Calculated properties

Calculations on triclinic C3H5N9 (P-1) with r2SCAN-L yield a calculated Eg (direct) of 3.403 eV.
Calculations on monoclinic C2H6Cd (P21/c) with r2SCAN+D3(BJ)-ATM yield a calculated Eg (direct) of 4.220 eV.
Calculations on monoclinic Sn2SeTe (Cm) (-0.5% [100] uniaxial strain) with MS0 yield a calculated Eg (direct) of 0.746 eV.
With HSE06, we obtain for monoclinic Ca4H6BrCl (C2/m) (-3% [010] uniaxial strain) a calculated Eg (direct) of 2.845 eV, an elastic strain energy of 3.078 meV per atom and a uniaxial stress (tension positive) of -2.103 GPa.
Calculations on triclinic InPS2Se2 (P1) with DD-r2SCANH yield a calculated Eg (direct) of 3.395 eV.
With HSE06, we obtain for tetragonal PbSnTe2 (lead tin telluride) (P4/mmm) a calculated Eg (direct) of 0.346 eV.
With HSE06, we obtain for rhombohedral InGa4Al2Sb7 (indium gallium aluminum antimonide) (R3m) (-3% isotropic strain within the (0001) plane) a calculated Eg (direct) of 0.737 eV.
With GW (G0W0 from PBEsol), we obtain for monoclinic Rb2TeBr2Cl2I2 (C2/m) (-4.5% [010] uniaxial strain, lateral dimensions fixed) a calculated Eg (direct) of 3.429 eV.
With AM05+U, we obtain for CaLaPTe (R3m) a calculated Eg (direct) of 1.295 eV.
With HSE06, we obtain for orthorhombic Au2ZnSiSe4 (Pmn21) (-3% [001] uniaxial strain) a calculated Eg (direct) of 1.816 eV.
Calculations on trigonal CdZnSe2 (cadmium zinc selenide) (P3m1) (-2.4% isotropic strain within the (0001) plane) with PBEsol yield a calculated Eg (direct) of 0.569 eV. In the lab, unstrained CdZnSe2 (alloy, F-43m) shows a band gap of 2.1 eV (experimental value quoted from Adachi's 2009 compilation).
Calculations on orthorhombic Sr2HgAsSb (Cmc21) (-0.5% isotropic strain within the (001) plane) with evGW0@r2SCAN yield a calculated Eg (direct) of 0.364 eV.
Calculations on CdHgZnSe3 (P3m1) (on the lattice of CdHgZnS3) with WC yield a calculated Eg (direct) of 0.153 eV.
Calculations on hexagonal OsO2F4 (P61) with r2SCAN+D3(BJ) yield a calculated Eg (direct) of 2.419 eV.
Calculations on fluorite-type SiO2 with rev-vdW-DF2 yield a calculated Eg (direct) of 2.009 eV. Experimentally, SiO2 (P42/mnm) has an optical gap of 8.75 eV (single crystal, 290 K, optical absorption threshold).
With HSE06, we obtain for tetragonal CsPb2F5 (cesium lead fluoride) (I4/mmm) a calculated Eg (direct) of 4.817 eV.